Simulation summary

C incorporated on the N sublattice (C_N) (site 6 of 8) in Zn3Al2Si3N8 in Pm, monoclinic (site fraction 1/16) was studied in PBEsol, where its DOS near E_F (about ±0.4 eV) equals 0.082 states/eV per atom.
Within r2SCAN, Zr incorporated on the Hf sublattice (Zr_Hf) in HfFe4Al in F-43m, cubic (site fraction 1/4) is found to have a DOS near E_F (about ±0.4 eV) of 0.735 states/eV per atom, a spin polarisation near the Fermi level of -21.83 %, a cell spin magnetic moment of 29.69 Bohr magnetons and a maximum atom-resolved spin moment of 2.256 Bohr magnetons.
Experiment gives undoped Fe3Al2Si3 (P-1) a band gap of 0.18 eV (polycrystal, Arrhenius plot of resistivity). Within HSEsol, C incorporated on the Si sublattice (C_Si) (6-fold site) in Fe3Al2Si3 in P-1, triclinic (site fraction 1/12) is found to have a calculated widest gap in the density of states around E_F of 1.023 eV and a calculated energy separation between the highest filled and lowest empty states of 1.023 eV.
A neutral Ca interstitial in CaLa3Te4 in Cmmm (32-atom cell) was studied in r2SCAN, where its maximum change in position of a host atom equals 0.432 Å.
A sheet of TeSe2 in R-3m (5 layers) was studied in r2SCAN+D3(BJ), where its calculated lowest direct bandgap equals 0.460 eV.
Within r2SCAN, NbW5CN5 in Pm, monoclinic is found to have a cell parameter a of 5.004 Å, a lattice parameter b of 2.885 Å, a c lattice constant of 8.581 Å, a theoretical density of 14.66 g/cm³, a mean NN distance of 2.178 Å and a ∠(a, c) of the conventional cell of 90.05 °.
ordered Mg0.75Zn0.25Ga in P-1, triclinic was studied in r2SCAN, where its cell parameter a equals 3.096 Å, its lattice parameter b equals 5.521 Å and its c lattice constant equals 9.247 Å.
Pb substituting for Sb in Zr6VSb2 in P31m (1 in 6) was studied in LDA, where its DOS near E_F (about ±0.4 eV) equals 0.915 states/eV per atom.